When ScGa2AlN4 [Pm] (+1% uniaxial strain along [010]) is calculated with GGA-PBE, the cell volume per atom is 12 Å3/atom. When GeSi2 [C2/m] (+2.4% uniaxial strain along [100]) is calculated with GGA-PBEsol, the cell volume per atom is 21 Å3/atom. We ran PET-MAD-S 1.6 (machine-learned potential) on Ga2Ag2SeTe3 [Fmm2, no. 42] and found that its cell volume per atom is 25 Å3/atom. When ordered TaGe0.5Sn0.5 [P3m1, no. 156] is calculated with GGA-PBE, the cell volume per atom is 22 Å3/atom. When AlBiSc2O6 [P-6m2, no. 187] is calculated with SevenNet-l3i5 (machine-learned potential), the cell volume per atom is 13 Å3/atom. When cubic yttrium oxide [Ia-3, no. 206] ((001) in-plane biaxial strain of -1%) is calculated with PET-OMAD-S (machine-learned potential), the cell volume per atom is 14 Å3/atom. Experiment gives unstrained Y2O3 (Ia-3) a volume of 14.81 Å³/atom (diffraction). When Sn2Si4C5Ge [Pm] (-1.2% uniaxial strain along [100]) is calculated with GGA-PBEsol, the cell volume per atom is 13 Å3/atom. We ran r2SCAN+rVV10 on epsilon-Cu3Sn [Pmmn] and found that its cell volume per atom is 14 Å3/atom. As measured, it has a volume of 14.05 Å³/atom (diffraction). We ran LAK on GeBiSbTe4 [I-4m2, no. 119] and found that its cell volume per atom is 35 Å3/atom. When Zr5TaC4 [P3m1] (at 1.5 GPa) is calculated with PW91, the cell volume per atom is 15 Å3/atom. We ran GGA-PBEsol on Ni4LuP2 [P4_2/mnm, no. 136] ((100) in-plane biaxial strain of +1.5%) and found that its cell volume per atom is 12 Å3/atom. When Cd6SSe3Te2 [P3m1] is calculated with GGA-PBEsol, the cell volume per atom is 23 Å3/atom. We ran PET-OMat-S (machine-learned potential) on NiCoMn2 [Pmmm, no. 47] and found that its cell volume per atom is 11 Å3/atom. When tungsten mononitride (WN) [P-62m, no. 189] is calculated with PET-OMat-S (machine-learned potential), the cell volume per atom is 11 Å3/atom. Measurements on WN (P-6m2) find a volume of 10.23 Å³/atom (diffraction). When Al2In2NAs3 [Pm, no. 6] is calculated with DFT-LDA, the cell volume per atom is 21 Å3/atom. We ran GGA-PBEsol on Sn2AuPd3 [P-3m1, no. 164] and found that its cell volume per atom is 17 Å3/atom. When InLiPCl [P-6m2, no. 187] is calculated with GGA-PBE, the cell volume per atom is 27 Å3/atom. When RuSi2 [Fm-3m] is calculated with GGA-PBE, the cell volume per atom is 15 Å3/atom. When NbScBa2S6 [Fm-3m, no. 225] is calculated with GGA-PBEsol, the cell volume per atom is 23 Å3/atom. When TaHf2NbGe4 [Pmmm] (+1.2% biaxial strain in the (001) plane) is calculated with PBE+D3(BJ), the cell volume per atom is 18 Å3/atom. We ran GFN1-xTB (tight binding) on GeSi5C6 [P31m, no. 157] and found that its cell volume per atom is 11 Å3/atom. We ran GGA-PBE on Ta3NbRu4 [I4/mmm] (at 8 GPa) and found that its cell volume per atom is 16 Å3/atom. When ZrHfN2O [Cm, no. 8] ((010) in-plane biaxial strain of +3%) is calculated with MACE-MPA-0 (machine-learned potential), the cell volume per atom is 13 Å3/atom. When GaAlSb2 [P-4m2] is calculated with GGA-PBE, the cell volume per atom is 30 Å3/atom. When filled skutterudite CeFe4P12 [Im-3] is calculated with DFT-LDA, the cell volume per atom is 13 Å3/atom. We ran MACE-MPA-0 (machine-learned potential) on Al3GaMg2O8 [C2/m, no. 12] and found that its cell volume per atom is 10 Å3/atom. We ran PBE+D3(BJ) on Nb2Hf3Se8Te2 [P3m1, no. 156] and found that its cell volume per atom is 23 Å3/atom. When Sc5In2N7 [I4/mmm] (-0.75% biaxial strain in the (001) plane) is calculated with PET-OMat-S (machine-learned potential), the cell volume per atom is 12 Å3/atom. When ordered HgSe0.2Te0.8 [I4/mmm, no. 139] is calculated with GGA-PBEsol, the cell volume per atom is 26 Å3/atom. When AlY2InN4 [P3m1, no. 156] is calculated with GGA-PBEsol, the cell volume per atom is 15 Å3/atom. When ordered Ge0.5Sn2.5N4 [Pm, no. 6] is calculated with GGA-PBE, the cell volume per atom is 16 Å3/atom. We ran PBE+D3(BJ) on β-silicon nitride ((10-10) in-plane biaxial strain of -2.4%) and found that its cell volume per atom is 10 Å3/atom. When unstrained Si3N4 (P63/m) is measured, the volume is 10.40 Å³/atom (295 K, diffraction).